r2SCAN meta-GGA run on tetragonal Ga₈ZnPt₆Ge₃ (P4̄m2, #115) finished: formation enthalpy = -0.54 eV per atom
DFT (PBEsol) run on MgZr2N3 (C2/m) finished: formation enthalpy = -1.64 eV per atom
r2SCAN meta-GGA run on tetragonal RuCeN₂H (P4/mmm, #123) finished: formation enthalpy = -0.69 eV per atom
r2SCAN+D4 run on příbramite (CuSbSe2) (Pnma) finished: formation enthalpy = -0.16 eV per atom; vs lab value: formation enthalpy -98.49 kJ/mol (powder, 298 K, EMF)